How well do first-principles methods describe TlSb3F18 (P-3)?

Volume: lab: 14.98 Å³/atom (200 K, diffraction) | calculated: r2SCAN+rVV10 14.41 Å³/atom